First-principles data

Crystal; Space group; System; measured; Functional; Result
L12 Fe3Ga; -; -; Fe3Ga (Fm-3m): ordered moment = 2.18 μB (for Fe, 298 K, site D); rMS-RPBEl; "density of states within about 0.2 eV of the Fermi level 0.412 states/eV per atom; mean Fermi velocity 3.189 10⁵ m/s; spin polarisation near the Fermi level -57.43 %; largest spin moment on one atom 2.431 μB"
monoclinic Sn4PbGeSi2; Cm; -; -; HISS; volume 29.2 Å³ per atom
monoclinic NiWS4; P2/c; -; -; r²SCAN; energy of formation -0.42 eV per atom
Ru2Cu3; I4/mmm; -; -; PBEsol; "elastic constant C33 253.6 GPa; elastic constant C44 117.5 GPa; Poisson's ratio (Hill average) 0.367; longitudinal speed of sound in a polycrystal 5.433 km/s; transverse speed of sound in a polycrystal 2.493 km/s; elastic Debye temperature 362.3 K"
PrFeSi; P4/nmm; -; -; PBEsol; net moment 0.62 μB per atom
rhombohedral Rh2Cu3; R-3m; (0001) biaxial strain, ε = +1%; -; r²SCAN+SOC; volume 12.7 Å³ per atom
orthorhombic Ra3BaO4; Cmmm; -; -; r²SCAN; static permittivity 116.4
tetragonal RbNa2TaSe4; I-42m; under 2 GPa pressure; -; PBEsol; "lowest optical phonon at the zone centre (negative if imaginary) 38.00 cm⁻¹; mean electronic relative permittivity 4.823; long-wavelength refractive index (mean over directions) 2.196; birefringence (extraordinary less ordinary index) 0.001"
orthorhombic NiAu2CuSn2; Immm; -; -; r²SCAN; lowest optical phonon at the zone centre (negative if imaginary) 50.97 cm⁻¹
trigonal Ba3Mg2Cu2As4; P-3m1; -; -; PET-OMat-S (machine-learned potential); "elastic constant C44 31.97 GPa; Poisson's ratio (Hill average) 0.225; longitudinal speed of sound in a polycrystal 4.290 km/s; transverse speed of sound in a polycrystal 2.555 km/s; elastic Debye temperature 282.4 K"
tetragonal ZrCuGe2; P4/nmm; -; -; optB88-vdW; volume 16.8 Å³ per atom
tetragonal RuSi2; I4/mcm; -; -; r²SCAN; density of states within about 0.2 eV of the Fermi level 0.401 states/eV per atom
Y3BiO4Se2; Amm2; -; -; PBEsol; static permittivity 36.0
3R-tungsten diselenide; -; -; WSe2 (P63/mmc): thermal conductivity = 40 W/(m K) (in the basal plane, 295 K, time-domain thermoreflectance); r²SCAN+rVV10; "lowest optical phonon at the zone centre (negative if imaginary) 176.4 cm⁻¹; mean lattice thermal conductivity at 300 K 38.34 W/(m K); lattice thermal conductivity across the c axis at 300 K 56.45 W/(m K); mean lattice thermal conductivity at 300 K with a single isotope of each element 41.03 W/(m K)"
tetragonal CdBiO2I; I4mm; -; -; r²SCAN+D4; volume 20.5 Å³ per atom
orthorhombic GaBP2; Pmc21; -; -; HSE06; calculated smallest direct gap 1.306 eV